First-principles data

GaAlN2 in R3m, #160, at 2 GPa | HSE06 hybrid DFT | cell volume per atom 10.8 Å³/atom
tetragonal YC2 in I4/mmm | HSE06 hybrid DFT | average DOS within approximately ±0.2 eV of the Fermi level 0.217 states/eV per atom | mean magnitude of the group velocity on the Fermi surface 10.67 10⁵ m/s
RbGaGeBr2Cl4 in C2, #5 | DFT (PBEsol) (remark: doubtful: the cell and its end members may not have kept one structure) | E_mix (ref. RbGaGeBr6 and RbGaGeCl6, both P312) -0.660 meV/atom
K2NiF4-type dibarium stannate | r2SCAN meta-GGA | lattice parameter along the a axis 4.159 Å | c-axis length 13.31 Å | crystallographic density Dx 6.598 g/cm3 | average nearest-neighbour interatomic distance 2.235 Å | minimum first-shell coordination distance d_min of Sn 2.066 Å | distance from tin to the furthest atom in its first coordination sphere 2.079 Å; vs experiment: a = 4.146, c = 13.29 Å (powder X-ray diffraction); Ba2SnO4 (I4/mmm): density 6.4 g/cm³ (nanostructure, experimental, nanocrystalline powder, hydrostatic in toluene)
Pd3SeS5 in R3 | rVV10 (remark: without LO-TO splitting) | top zone-centre optical mode 290 cm^-1
HfW2N3 in R32 | optB88-vdW (remark: doubtful: it includes the strain energy of another functional's geometry) | formation enthalpy -0.89 eV/atom
NaRhS2 in P-3m1 | PET-MAD-S 1.6 (machine-learned potential) | K0 72 GPa
In2PtAg in P4/mmm, #123 | WC (remark: doubtful: it relaxed to a cell whose proportions differ from the given one's by over 8%) | formation enthalpy -0.18 eV/atom